First-principles data

MS-PBEl gives TaWSi2C4 (P3m1) a density of states within about 0.2 eV of the Fermi level of 0.391 states/eV per atom.

vdW-DF2 gives CaMg2WO6 (R3) a formation energy of -3.0 eV/atom.

DFT-PBEsol predicts that K4Na2PBi (P-6m2) has a lowest optical phonon at the zone centre (negative if imaginary) of 48.02 cm⁻¹.

DFT-PBEsol predicts that HfZrNb2V4Ge4 (I4mm) has a density of states within about 0.4 eV of the Fermi level of 0.500 states/eV per atom.

As measured, Cu2ZnSnSe4 (I-4) has a band gap of 0.93 eV (tetragonal (kesterite or stannite), 300 K, spectroscopic ellipsometry). PBE0-1/3 gives kesterite-type CZTSe a calculated band gap of 2.2 eV.

DFT-r2SCAN gives scheelite-type zirconium silicate (+1.6% isotropic strain within the (001) plane) an energy relative to the unstrained cell of 7.615 meV/atom and a mean in-plane stress, positive in tension of 7.574 GPa.

DFT-r2SCAN predicts that Mo3Cr (Immm) (+2% isotropic strain within the (001) plane) has a lowest optical phonon at the zone centre (negative if imaginary) of 137.3 cm⁻¹.

DFT (LDA) gives NbRu4Al3 (Pmmm) a volume of 14 Å³/atom.

In the lab, unstrained CuGeO3 (orthorhombic, non-dimerized, Pmma) shows a highest zone-centre phonon of 890.9 cm⁻¹ (single crystal, inelastic neutron scattering). MACE-MPA-0+D3(BJ) (machine-learned potential) gives orthorhombic copper germanate (Pmma) (+0.5% isotropic strain within the (001) plane) (remark: not the ground state; without LO-TO splitting) a highest zone-center phonon of 708 cm-1.

PET-OMAD-S (machine-learned potential) gives TiIrRhPt (Pmmm) a shear modulus (Hill average) of 158.5 GPa, a Young's modulus (Hill average) of 395.1 GPa, a Poisson's ratio (Hill average) of 0.246, a longitudinal speed of sound in a polycrystal of 5.451 km/s, a transverse speed of sound in a polycrystal of 3.163 km/s and an elastic Debye temperature of 432.6 K.

DFT-PBEsol gives Cd5S3SeTe (R3m) a formation energy of -0.5 eV/atom.

DFT-r2SCAN predicts that ZrTi2TaN4 (P2/m) has a formation energy of -1.7 eV/atom.

DFT-PBEsol predicts that Al3GaS3Se3 (R3) has an electron effective mass of 0.13 m_e.

HISS gives PdCu (R-3m) (keeping the PdAg lattice) a density of states within about 0.2 eV of the Fermi level of 0.337 states/eV per atom and a mean Fermi velocity of 8.304 10⁵ m/s.

SG4 predicts that In2Sb (C2/m) has a calculated band gap of 0.0 eV.

PET-OMat-S (machine-learned potential) predicts that TaNb2CN2 (Cm) (remark: without LO-TO splitting) has a highest zone-center phonon of 637 cm-1.